Computed values

Calculations on ordered Zn0.75Hg0.25S [Pmm2] with r²SCAN yield a volume of 21 Å³ per atom.
Calculations on BI3 [P63/m] (at 4 GPa) with rev-vdW-DF2 yield a volume of 30 Å³ per atom. As measured, BI3 (P63/m) at ambient pressure has a volume of 38.48 Å³/atom (diffraction).
With AM05, we obtain for Ca4Pd3Zn intermetallic [Pmm2] a volume of 23 Å³ per atom.
With HISS, we obtain for iridium aluminum silicide (Ir3Al3Si) [R-3m] a volume of 14 Å³ per atom.
Calculations on NaCl-type indium monoselenide (under 1.5 GPa pressure) with rSCAN yield a volume of 25 Å³ per atom.
With r²SCAN, we obtain for ordered BeS0.5Te0.5 [I-42d] a volume of 18 Å³ per atom.
Calculations on LuSiO [R-3m] with r²SCAN yield a volume of 16 Å³ per atom.
With r²SCAN, we obtain for Ga2In3BSb6 [P3m1] ((11-20) biaxial strain, ε = +2%) a volume of 31 Å³ per atom.
Calculations on Y3In4Al2 [C2/m] with HSE06 yield a volume of 24 Å³ per atom.
Calculations on Au4GeSb3 [Pm-3m] with GGA-PBEsol yield a volume of 22 Å³ per atom.
With r²SCAN, we obtain for BaPb3 [R-3m] (+1.5% uniaxial strain along [0001]) a volume of 35 Å³ per atom.
Calculations on CuSiP2 [Ima2] with GGA-PBEsol yield a volume of 17 Å³ per atom.
With PET-OMat-S (machine-learned potential), we obtain for CrRu3 [Pm-3m] (+2.4% uniaxial strain along [001]) a volume of 13 Å³ per atom.
Calculations on B2Al5P7 [R3m] (at 8 GPa) with r²SCAN yield a volume of 17 Å³ per atom.
With SevenNet-0 (machine-learned potential), we obtain for β1-AlCu3 [Fm-3m] ((110) biaxial strain, ε = -0.75%) a volume of 12 Å³ per atom.
With r²SCAN, we obtain for Pu2C3-type yttrium sesquicarbide (uniaxially strained by -1% along [110]) a volume of 14 Å³ per atom.
With PET-MAD-S 1.6 (machine-learned potential), we obtain for Ti7W5 [Cmmm] a volume of 17 Å³ per atom.
With r²SCAN, we obtain for IrCoRhAl4 intermetallic [Amm2] ((001) biaxial strain, ε = -2%) a volume of 14 Å³ per atom.
Calculations on ordered In0.25Al0.75Sb0.625As0.375 [P3m1] ((0001) biaxial strain, ε = -1.5%) with GGA-PBEsol yield a volume of 28 Å³ per atom.
With PET-OMAD-S (machine-learned potential), we obtain for sodium thioarsenate [I-42m] (remark: doubtful: it relaxed to a cell whose proportions differ from the given one's by over 8%) a volume of 27 Å³ per atom.
With r²SCAN, we obtain for sodium lanthanum yttrium sulfide (Na2LaYS4) [I-4m2] a volume of 24 Å³ per atom.
Calculations on ordered Sn0.5Ge0.5Se0.5Te0.5 [R3m] ((10-10) biaxial strain, ε = +1%) with HSE06 yield a volume of 28 Å³ per atom.
With PET-OMAD-S (machine-learned potential), we obtain for Y3Pd2Zn4 intermetallic [C2/m] a volume of 19 Å³ per atom.
With MACE-MPA-0 (machine-learned potential), we obtain for manganese nickel nitride (Mn7NiN2) [P4/mmm] a volume of 10 Å³ per atom.